{"compound": "La2RuAlO6", "space_group": "R-3", "system": "uniaxial [0001] strain of -1.5%, laterally clamped", "method": "DFT-PBEsol", "mean distance to the nearest neighbour [Å]": 2.005, "shortest distance from O to its first shell of neighbours [Å]": 1.886, "longest distance from O to its first shell of neighbours [Å]": 2.024}
{"compound": "ScFeGe", "space_group": "P-62m", "method": "DFT-PBE", "density of states within about 0.2 eV of the Fermi level [states/eV per atom]": 1.020, "spin polarisation near the Fermi level [%]": -48.36, "largest spin moment on one atom [μB]": 2.005, "experiment": "ordered moment 0.53 μB (for Fe, at 4 K, by neutron diffraction, on a single crystal)"}
{"compound": "Mo2RuIrO8", "space_group": "Cmmm", "method": "DFT-PBE", "density of states within about 0.4 eV of the Fermi level [states/eV per atom]": 0.463}
{"compound": "Nb3Cr3C4", "space_group": "P4mm", "system": "P = 2.5 GPa", "method": "SCAN", "density of states within about 0.2 eV of the Fermi level [states/eV per atom]": 0.482, "spin polarisation near the Fermi level [%]": 28.70, "largest spin moment on one atom [μB]": 3.152}
{"compound": "PbWO5", "space_group": "I4mm", "method": "DFT-PBEsol", "mean electron effective mass [electron masses]": 0.54}
{"compound": "BiSbBr6", "system": "free-standing 2D crystal", "method": "HSE06@PBE", "ionization potential [eV]": 7.20}
{"compound": "Mg2CuGe", "space_group": "F-43m", "method": "DFT-r2SCAN", "formation energy [eV per atom]": 0.12}
{"compound": "BaSr2Ti3O9", "space_group": "P-3m1", "system": "(0001) biaxial strain, ε_∥ = +1%, ε_⊥ = 0", "method": "mBJ", "remark": "doubtful: the result may have an error that comes from the set-up or the analysis", "mean electron effective mass [electron masses]": 0.81}
{"compound": "Fe6GaSn", "space_group": "P-6m2", "system": "spin polarisation off", "method": "DFT-PBEsol", "volume [Å³ per atom]": 11.7}
{"compound": "W4S3Se5", "space_group": "P3m1", "system": "P3m1 site ordering, fraction of unlike pairs = 15%", "method": "PET-OMAD-S+D3(BJ) (machine-learned potential)", "energy relative to the P3m1 order with 30% unlike pairs [meV/atom]": 3.246}
{"compound": "SrZn2P2", "space_group": "P-3m1", "method": "DFT-r2SCAN", "calculated smallest direct gap [eV]": 1.341, "experiment": "smallest direct gap 1.89 eV (powder, diffuse reflectance)"}
{"compound": "WN2", "space_group": "P-6m2", "system": "uniaxial strain ∥ [1-100]: +2%", "method": "DFT-PBEsol", "static dielectric constant": 13.8}
{"compound": "zincblende ZnO", "system": "-2% biaxial strain parallel to (111)", "method": "DFT-PBE", "lowest optical phonon at the zone centre (negative if imaginary) [cm⁻¹]": 376.4}
{"compound": "LiCu2", "space_group": "I4/mmm", "method": "DFT-PBE", "volume [Å³ per atom]": 12.6}
{"compound": "Mn4Al13Ge4", "space_group": "F-43m", "method": "DFT-PBE", "formation energy [eV per atom]": -0.14}
{"compound": "NiBr2", "space_group": "R-3m", "system": "P = 3 GPa", "method": "rev-vdW-DF2", "lattice constant a [Å]": 3.587, "lattice constant c [Å]": 17.23, "density [g/cm³]": 5.671, "mean distance to the nearest neighbour [Å]": 2.503, "mean distance from the Br site to its 3 nearest neighbours [Å]": 2.503, "experiment": "NiBr2 (CdCl2 type, R-3m) at ambient pressure: a = 3.708 Å; NiBr2 (R-3m) at ambient pressure: density 5.098 g/cm³ (300 K)"}
{"compound": "Mn2ZrTiO6", "space_group": "R3", "method": "DFT-PBE", "remark": "not the ground state", "formation energy [eV per atom]": -2.49}
{"compound": "In3GaS4", "system": "free-standing 2D crystal", "method": "HSE03", "remark": "doubtful", "ionization potential [eV]": 6.84}
{"compound": "AlSi2TaO8", "space_group": "I-4m2", "method": "revTPSS", "mean electron effective mass [electron masses]": 1.25}
{"compound": "Sn3Al", "space_group": "P-6m2", "method": "SevenNet-l3i5 (machine-learned potential)", "remark": "doubtful: it relaxed to a cell whose proportions differ from the given one's by over 8%", "formation energy [eV per atom]": 0.13}
{"compound": "Al4P3As", "space_group": "Cm", "system": "uniaxial strain ∥ [010]: -3.6%", "method": "DFT-r2SCAN", "calculated band gap [eV]": 1.42}
{"compound": "InGa2P2As", "space_group": "I-4m2", "method": "PET-OMat-S (machine-learned potential)", "shear modulus (Hill average) [GPa]": 36.58, "Young's modulus (Hill average) [GPa]": 92.27, "elastic constant C11 [GPa]": 120.9, "elastic constant C12 [GPa]": 25.03, "elastic constant C13 [GPa]": 47.29, "elastic constant C33 [GPa]": 98.44}
{"compound": "Pt7NiGe3Si5", "space_group": "Pm", "system": "-2.4% biaxial strain parallel to (001)", "method": "DFT-r2SCAN", "density of states within about 0.4 eV of the Fermi level [states/eV per atom]": 0.279}
{"compound": "GeSi3O8", "space_group": "Immm", "system": "+1.5% biaxial strain parallel to (001)", "method": "HSE06@PBE", "calculated band gap [eV]": 5.53}
{"compound": "Ge4SSe3", "space_group": "Pm", "method": "rev-vdW-DF2", "formation energy [eV per atom]": -0.28}
{"compound": "GaSe", "system": "free-standing 2D crystal", "method": "HSEsol", "ionization potential [eV]": 6.41}
{"compound": "SnGeSb4Se8", "space_group": "Cm", "system": "+1.5% biaxial strain parallel to (010)", "method": "DFT-r2SCAN", "energy relative to the unstrained cell [meV/atom]": 1.701, "mean in-plane stress, positive in tension [GPa]": 0.621}
{"compound": "β-tin Si", "method": "DFT-PBE", "volume [Å³ per atom]": 15.4, "experiment": "Si (Fd-3m): volume 20.02 Å³/atom (298 K, diffraction)"}
{"compound": "RbPbI2Br", "space_group": "Pmmm", "system": "P = 6 GPa", "method": "PBEsol+D3(BJ)", "calculated band gap [eV]": 0.48}
{"compound": "MnVAsP", "space_group": "P3m1", "system": "at 4.5 GPa", "method": "DFT-PBEsol", "density of states within about 0.2 eV of the Fermi level [states/eV per atom]": 0.692, "mean Fermi velocity [10⁵ m/s]": 2.309, "spin polarisation near the Fermi level [%]": 7.84, "largest spin moment on one atom [μB]": 1.646}
{"compound": "GaAl7P8", "space_group": "R3m", "system": "+2% biaxial strain in the (11-20) plane, other dimensions held", "method": "DFT-PBEsol", "hole mass (harmonic mean over directions) [m_e]": 0.354, "energy relative to the unstrained cell [meV/atom]": 10.11, "mean in-plane stress, positive in tension [GPa]": 3.863}
{"compound": "C", "space_group": "R-3m", "system": "initial space group R-3m, form 1", "method": "LDA (VWN)", "remark": "doubtful: it includes the strain energy of another functional's geometry", "energy relative to the P63/mmc structure [meV/atom]": 4.83}